Calculated properties

As measured, RbI (Fm-3m) has a volume of 49.21 Å³/atom (diffraction).
Task: estimate the GGA-PBE result for CsCl-type rubidium iodide in Pm-3m.
Answer: atomic volume 45.2 Å³ per atom

In the lab, AuIn2 (Fm-3m) at ambient pressure shows a volume of 22.91 Å³/atom (diffraction).
Task: estimate the PET-OMAD-S (machine-learned potential) result for AuIn2 in Fm-3m (at 4 GPa).
Answer: atomic volume 22.1 Å³ per atom

When unstrained C (Fd-3m) is measured, the volume is 5.67 Å³/atom (293 K, diffraction).
Q: What does MEAM (force field) give for C in Fd-3m (-0.8% uniaxial strain along [001])?
A: The atomic volume is 5.6 Å³ per atom.

Task: estimate the PET-OMAD-S (machine-learned potential) result for Li2PtIn in F-43m.
Answer: atomic volume 15.6 Å³ per atom

Measurements on unstrained SrSe (Fm-3m) find a volume of 30.23 Å³/atom (diffraction).
Task: estimate the MACE-MPA-0 (machine-learned potential) result for rock-salt strontium selenide (-1.6% uniaxial strain along [110]).
Answer: atomic volume 31.0 Å³ per atom

In the lab, BeO (P63mc) shows a volume of 6.90 Å³/atom (diffraction).
Task: estimate the DFT-LDA result for bromellite (beryllium oxide).
Answer: atomic volume 6.8 Å³ per atom

Task: estimate the DFT-LDA result for VFe2Ga in Fm-3m.
Answer: atomic volume 10.9 Å³ per atom

In the lab, PbSe (Fm-3m) shows a volume of 28.45 Å³/atom (120 K, diffraction).
Q: What does DFT-LDA give for rock-salt lead selenide?
A: The atomic volume is 27.5 Å³ per atom.

As measured, ZrAg (P4/nmm) at ambient pressure has a volume of 19.85 Å³/atom (diffraction).
Q: What does r2SCAN meta-GGA give for B11 ZrAg in P4/nmm (at 3 GPa)?
A: The atomic volume is 19.5 Å³ per atom.

When unstrained BaCO3 (Pnma) is measured, the volume is 15.23 Å³/atom (diffraction).
Task: estimate the GGA-PBEsol result for barium carbonate in R3m (+1.5% uniaxial strain along [0001]).
Answer: atomic volume 14.9 Å³ per atom

Task: estimate the GGA-PBEsol result for CsCl-type CsBr in Pm-3m (at 2 GPa).
Answer: atomic volume 34.7 Å³ per atom

In experiments on CuBr (F-43m) at ambient pressure, the volume is 23.09 Å³/atom (diffraction).
Task: estimate the r2SCAN meta-GGA result for γ-CuBr in F-43m (at 2 GPa).
Answer: atomic volume 22.1 Å³ per atom

Task: estimate the DFT-LDA result for Si2GeSn in P-4m2 (-2% biaxial strain in the (001) plane).
Answer: atomic volume 23.0 Å³ per atom

Q: What does r2SCAN meta-GGA give for CaSTe4 in Cmcm?
A: The atomic volume is 36.9 Å³ per atom.

Q: What does SevenNet-0 (machine-learned potential) give for RhAg in P3m1?
A: The atomic volume is 16.2 Å³ per atom.

As measured, VPd2 (Immm) has a volume of 14.18 Å³/atom (diffraction).
Task: estimate the PET-OMAD-S (machine-learned potential) result for VPd2 in Immm.
Answer: atomic volume 13.8 Å³ per atom